Simulation summary

## GaInS$_2$ (P3m1, no. 156)
DFT-LDA results
volume: 22.9 Å³ per atom

## Pb$_5$CdS$_2$Se$_4$ (P1, no. 1)
revM11 results
computed band gap: 5.15 eV

## In5GaAlP7 (R3m), -2.4% biaxial strain in the (0001) plane
r2SCAN meta-GGA results
mean electron mass: 0.13 electron masses

## CoRu3Cu4 (P4mm)
HSE06 hybrid DFT results
remark: doubtful: it includes the strain energy of another functional's geometry
energy of formation: 0.30 eV per atom

## CoTa$_7$ (Im$\bar{3}$m, no. 229)
vdW-DF-C09 results
volume: 16.7 Å³ per atom

## MgSc2N (P63/mmc), +1.5% biaxial strain in the (0001) plane
MS1 results
computed band gap: 0.00 eV

## TaSe$_5$ (Cmcm, no. 63)
HSEsol results
density of states within about 0.4 eV of the Fermi level: 0.266 states/eV per atom

## TlCdN$_3$O$_6$ (R3, no. 146)
HSE06+BSE results
binding energy of the lowest direct exciton: 2.446 eV
energy of the lowest bright exciton: 3.148 eV

## SnRhIrSc$_3$ (I4/mmm, no. 139)
GGA-PBEsol results
volume: 18.3 Å³ per atom

## InCaF$_6$ (Fm$\bar{3}$m, no. 225), biaxial ε$_∥$ = +3%, (001) plane
r2SCAN meta-GGA results
density: 2.627 g/cm³
mean distance to the nearest neighbour: 2.108 Å
shortest distance from Ca to its first shell of neighbours: 2.229 Å
longest distance from Ca to its first shell of neighbours: 2.338 Å
strain normal to the (001) plane: -0.737 %

## CrB-type MnB, biaxial ε$_∥$ = -0.8%, (010) plane
GGA-PBEsol results
volume: 8.0 Å³ per atom
expt.: unstrained MnB (Pnma): volume 8.59 Å³/atom (300 K, diffraction)

## PbCoIrO$_6$ (P$\bar{3}$1m, no. 162)
r2SCAN meta-GGA results
density of states within about 0.4 eV of the Fermi level: 0.472 states/eV per atom
spin polarisation near the Fermi level: -45.37 %
largest spin moment on one atom: 0.875 μB
energy relative to the P312 order: 43.05 meV/atom

## Ga$_6$InSb$_7$ (R3, no. 146)
revTPSS results
remark: doubtful: it includes the strain energy of another functional's geometry
energy of formation: -0.09 eV per atom

## Mo$_2$TaSi$_2$C$_5$ (P3m1, no. 156)
SevenNet-l3i5 (machine-learned potential) results
lowest optical phonon at the zone centre (negative if imaginary): 32.72 cm⁻¹

## D019 InTi$_3$ (P6$_3$/mmc, no. 194)
r2SCAN-L results
density of states within about 0.2 eV of the Fermi level: 0.941 states/eV per atom

## Zn$_2$CuP$_2$O$_8$ (P$\bar{1}$, no. 2), biaxial ε$_∥$ = -3.6%, (100) plane
HSE06 hybrid DFT results
lattice constant a: 4.973 Å
lattice constant b: 5.047 Å
lattice constant c: 6.292 Å
density: 4.580 g/cm³
mean distance to the nearest neighbour: 1.627 Å
shortest distance from O to its first shell of neighbours: 1.511 Å

## SnCdPb$_2$Te$_4$ (Cccm, no. 66), +1.6% uniaxial deformation along [100]
r2SCAN meta-GGA results
density of states within about 0.4 eV of the Fermi level: 0.077 states/eV per atom
energy relative to the unstrained cell: 1.262 meV/atom
uniaxial stress, positive in tension: 0.812 GPa

## cubic AlN (F$\bar{4}$3m, no. 216), at 9 GPa
GW (G0W0 from HSE06) results
computed band gap: 5.43 eV
expt.: AlN (zincblende, F-43m) at ambient pressure: band gap 5.34 eV

## Hg2Mg3SSe4 (R3m), +2.4% uniaxial strain along [0001]
HSEsol results
computed band gap: 0.88 eV

## V2PdAgS4 (P312)
PET-MAD-S 1.6 (machine-learned potential) results
bulk modulus: 102 GPa

## SnSi$_2$ (P6/mmm, no. 191)
PET-MAD-S 1.6 (machine-learned potential) results
remark: doubtful: it relaxed to a cell whose proportions differ from the given one's by over 8%
volume: 20.4 Å³ per atom

## Sc3As2Se (P-3m1), on the lattice of Sc3As2S
HSE06 hybrid DFT results
computed band gap: 0.00 eV

## MnN$_2$Se$_2$ (P$\bar{3}$m1, no. 164), biaxial ε$_∥$ = -1.5%, (0001) plane
HSE06 hybrid DFT results
density of states within about 0.2 eV of the Fermi level: 0.116 states/eV per atom
spin polarisation near the Fermi level: 99.51 %
largest spin moment on one atom: 3.646 μB

## FeLuNSe (P4/mmm, no. 123)
LDA+U results
remark: not the ground state
density of states within about 0.2 eV of the Fermi level: 0.617 states/eV per atom
mean Fermi velocity: 2.306 10⁵ m/s
spin polarisation near the Fermi level: -80.12 %
largest spin moment on one atom: 3.400 μB

## MgAu5Zn2 (I4/mmm)
GGA-PBEsol results
remark: doubtful
lattice constant a: 4.186 Å
lattice constant c: 14.71 Å

## W2MoCo2Ni7 (C2/m), -4.5% biaxial strain in the (010) plane
HSE12s results
computed band gap: 0.00 eV

## AuCu3-type UPb3 (Pm-3m)
HSE06 hybrid DFT results
remark: not the ground state; doubtful: the cell isn't fully relaxed
density of states within about 0.2 eV of the Fermi level: 1.230 states/eV per atom
spin polarisation near the Fermi level: 56.34 %
shear modulus (Hill average): 17.43 GPa
Young's modulus (Hill average): 47.77 GPa
elastic constant C11: 79.64 GPa
elastic constant C12: 52.19 GPa

## GaAlSr$_6$O$_2$ (P4/mmm, no. 123), ordered P4/mmm structure with 33% unlike-atom pairs
r2SCAN meta-GGA results
volume: 27.2 Å³ per atom

## Ga$_2$AlIn$_2$P$_4$As (Cm, no. 8), +2.4% strain along the [100] axis, no transverse cell relaxation
HSE06 hybrid DFT results
computed band gap: 1.70 eV

## CoZr$_3$Hf$_3$Sb$_2$ (P$\bar{6}$2m, no. 189)
PET-OMat-S (machine-learned potential) results
shear modulus (Hill average): 58.97 GPa
Young's modulus (Hill average): 151.1 GPa
elastic constant C11: 189.9 GPa
elastic constant C12: 72.10 GPa
elastic constant C13: 87.68 GPa
elastic constant C33: 162.1 GPa

## PdCo$_5$Ge$_3$ (Amm2, no. 38)
MACE-MPA-0 (machine-learned potential) results
energy of formation: -0.12 eV per atom

## TiNiZn5 (P4/mmm), +1.6% biaxial strain in the (001) plane
r2SCAN meta-GGA results
density of states within about 0.2 eV of the Fermi level: 0.388 states/eV per atom
mean in-plane stress, positive in tension: 1.125 GPa